HSE06 predicts that RbInSbH (P3m1, #156) (using the RbGaSbH cell parameters) has a computed smallest direct gap of 1.906 eV. TASK predicts that alpha-V2O5 has a computed smallest direct gap of 2.785 eV. In the lab, V2O5 (Pmmn) shows a smallest direct gap of 2.3 eV (powder, diffuse reflectance). r2SCANh gives AgNO3 (R-3c, #167) (strained +3% in shear between [0001] and [11-20]) a computed smallest direct gap of 3.053 eV. optB86b-vdW gives Co4P4SeS3 (R3) (-1.2% biaxial strain in the (10-10) plane) a computed smallest direct gap of 1.309 eV. AM05 predicts that SrSe (R3m) has a computed smallest direct gap of 2.674 eV. Experiment gives SrSe (NaCl type, Fm-3m) a smallest direct gap of 4.47 eV (single crystal, 2 K, direct gap at X point). LDA gives Sr2ZnO2Br2 (C2/m, #12) a computed smallest direct gap of 3.545 eV. r2SCAN-L predicts that CaGa2SiN4 (I-42m, #121) (under 3 GPa) has a computed smallest direct gap of 2.346 eV. PBEsol+D3(BJ) gives Al2S2Se (Imm2, #44) a computed smallest direct gap of 1.129 eV. HISS gives Al4Se3STe2 (C2) a computed smallest direct gap of 2.320 eV. HSE06 gives ScAuS2 (R3m, #160) a computed smallest direct gap of 2.396 eV and an energy relative to the R-3m structure of 145.4 meV/atom. GW (G0W0@r2SCAN) gives Na2SiSeO6 (R3) (+2.25% biaxial strain in the (11-20) plane, other dimensions held) a computed smallest direct gap of 5.847 eV. B3LYP predicts that Be2Zn5S4Se3 (R3m, #160) has a computed smallest direct gap of 3.163 eV. HSE06 predicts that Rb2Cd2F4BrCl (I4mm, #107) (under 0.5 GPa) has a computed smallest direct gap of 4.672 eV. revM06 gives CaSc2O4 (Fd-3m, #227) a computed smallest direct gap of 7.881 eV. ωB97X gives Si2O3 (P21/c) a computed smallest direct gap of 6.674 eV. LDA predicts that HgTl2PbCl4 (C2/m, #12) (-3% biaxial strain parallel to (100)) has a computed smallest direct gap of 2.242 eV.